First-principles data

## SrPdCr2O8 (space group No. 147)
DFT (r2SCAN) results
elastic constant (C15): -3.2 GPa

## CaYMg2Au4 (space group No. 166)
DFT (r2SCAN) results
interband ε2 (3 eV): 4.2
interband ε2 (5 eV): 4.8

## LaZnIn3 (space group No. 119)
DFT (r2SCAN) results
mean Bader basin volume (La): 26.6 Å³
mean Bader basin volume (Zn): 20.7 Å³
mean Bader basin volume (In): 26.6 Å³

## RbKAsCl6 (space group No. 149)
r²SCAN+rVV10 results
mean Bader charge (Rb): 0.89 e
mean Bader charge (K): 0.86 e
mean Bader charge (As): 1.56 e
mean Bader charge (Cl): -0.55 e

## RuSi (space group No. 71)
DFT (r2SCAN) results
computed band gap: 0.00 eV
measured: RuSi (P213): band gap = 0.26 eV (electrical transport)

## CsCuNiF5 (space group No. 74)
r²SCAN+U results
hole mass (along b): 5.0 m_e
hole mass (along a): 10 m_e
hole mass (along c): 23 m_e

## LaYRu (space group No. 107)
r²SCAN+rVV10 results
electrons per atom (filled shells, La 5d): 2.3
band centre from the Fermi level (filled shells, La 5d): -1.78 eV
electrons per atom (filled shells, La 4f): 0.2
band centre from the Fermi level (filled shells, La 4f): -1.51 eV
electrons per atom (filled shells, Y 4d): 1.9
band centre from the Fermi level (filled shells, Y 4d): -1.78 eV

## Pd12Cu3Sn (space group No. 123)
DFT (r2SCAN) results
absorption of a small sphere in water (400 to 700 nm): 18 μm²/μm³
absorption of a small sphere in water (700 to 1350 nm): 3.7 μm²/μm³